Simulation summary

When a two-dimensional (2D) nanosheet of BiSbOS₂ is calculated with SCAN (remark: doubtful), the electron affinity χ is 3.1 eV.
We ran WC on MoMn (space group Cmmm) and found that its DOS near E_F (about ±0.2 eV) is 0.965 states/eV per atom, its average Fermi velocity is 4.323 10⁵ m/s, its spin polarisation in the vicinity of the Fermi level is 39.70 % and its maximum local spin moment is 1.632 μ_B.
We ran DFT (LDA) on CuSe (space group P4/nmm, tetragonal) and found that its DOS near E_F (about ±0.2 eV) is 0.671 states/eV per atom and its average Fermi velocity is 4.588 10⁵ m/s.
As measured, YCuTe2 (low-temperature trigonal, P-3m1) has a band gap of 0.6 eV (ceramic). We ran DFT (LDA) on YCuTe₂ (space group P3m1, trigonal) and found that its theoretical E_gap is 0.4 eV.
When the (110) surface plane of CsKMnH₆ (space group F4̄3m, cubic) (film thickness 12.0 Å) is calculated with DFT-PBEsol, the maximum local spin moment is 2.963 μ_B.
When a Zr atom occupying a Hf lattice site (Zr_Hf) in Hf₂AuAl₃ (space group R3̄m, rhombohedral) (with 25% zirconium) is calculated with DFT (LDA), the DOS near E_F (about ±0.4 eV) is 0.642 states/eV per atom.
We ran DFT-PBEsol on In substituting for Zn (site 1 of 2) in MgZnO2 (space group P3m1) (1 in 8) and found that its a-axis lattice constant is 3.288 Å, its c-axis lattice parameter is 10.42 Å, its mean distance between the dopant and its 4 nearest neighbours is 2.099 Å and its relative change in volume per atom is 2.821 %.
When a two-dimensional (2D) nanosheet of AlBN₂ is calculated with DFT-PBEsol, the electron affinity χ is 2.0 eV.
When MgHg₂ZnS₄ (space group Pmm2, orthorhombic) is calculated with DFT-HSE06, the theoretical maximum bandgap in the neighbourhood of the Fermi energy is 1.660 eV and the theoretical E_gap (HOMO-LUMO) is 1.660 eV.
We ran DFT-PBE on Hf substituting for Sc in ScSn2 (space group I41/amd) (12.5% Hf) and found that its a-axis lattice constant is 4.260 Å, its c-axis lattice parameter is 31.40 Å, its mean distance between the dopant and its 12 nearest neighbours is 3.260 Å and its relative change in volume per atom is -0.274 %.
In experiments on SiO2 (amorphous), the ionisation energy is 9.4 eV. When the (001) surface plane of low cristobalite (SiO₂) (film thickness 5.3 Å) is calculated with HSE06@PBE, the ionization energy is 9.2 eV.
In the lab, Na2MoO4 (Fd-3m) shows an optical gap of 4.57 eV (absorption edge from [F(R)hv]^2 plot, UV-Vis diffuse reflectance). We ran LAK on α-Na₂MoO₄ and found that its theoretical E_gap is 4.8 eV.
We ran DFT (LDA) on a neutral native In interstitial (Inᵢ) in InGa₃S₆ (space group R3, rhombohedral) (30-atom simulation cell) (remark: doubtful) and found that its M_tot per cell is 0.000 μ_B and its maximum local spin moment is 0.000 μ_B.
We ran DFT-PBEsol on the (100) surface plane of Ag₂CuAl (space group I4̄m2, tetragonal) (film thickness 3.8 Å) and found that its work function is 4.4 eV.
When a (101̄0)-oriented slab of NbN (approximately 8 Å thick, with Ta on the outermost Nb sites) is calculated with DFT-PBE, the work function is 4.0 eV.
When Ba4SiGe3O12 (space group P1) is calculated with MACE-MPA-0 (machine-learned potential), the formation enthalpy is -2.6 eV per atom.
When the (110) surface plane of L10 NiFe (film thickness 5.2 Å) is calculated with DFT (LDA) (remark: doubtful: it includes the strain energy of another functional's geometry), the surface energy per unit area is 3.1 J/m².
As measured, Ga0.75Al0.25As (alloy, F-43m) has a band gap of 1.81 eV (film, 300 K, direct, reflectivity). We ran PBEsol+D3 on a Zn atom occupying an Al lattice site (Zn_Al) in Ga₃AlAs₄ (space group I222, orthorhombic) (biaxial ε_∥ = +0.5% on (100), doping level 1/4) and found that its theoretical maximum bandgap in the neighbourhood of the Fermi energy is 0.679 eV and its theoretical E_gap (HOMO-LUMO) is 0.000 eV.
We ran DFT-PBEsol on rutile VO2 (space group P42/mnm) and found that its net spin moment is 0.3 Bohr magnetons per atom.
We ran DFT-PBE on a Sn atom occupying an Al lattice site (Sn_Al) in GaAlAs₂ (space group Pmn2₁, orthorhombic) (sublattice concentration 1/8) and found that its energy of substitution is 1.6 eV.
When CsRbSnCl₆ (space group F4̄3m, cubic) is calculated with SevenNet-0 (machine-learned potential), the volume per atom is 33 Å^3/atom.
When the (112̄0) surface plane of AuCu (space group P6̄m2, hexagonal) (film thickness 7.1 Å) is calculated with DFT-r2SCAN, the surface energy per unit area is 1.1 J/m².
Experimentally, InSbSe3 (Pnma) has a band gap of 0.92 eV (optical measurement). When InSbSe3 (space group R3m) is calculated with DFT (LDA), the theoretical E_gap is 0.4 eV.
When Hg₂Zn₂S₃Se (space group P3m1, trigonal) is calculated with Stillinger-Weber (force field), the bulk modulus B_0 is 76 GPa.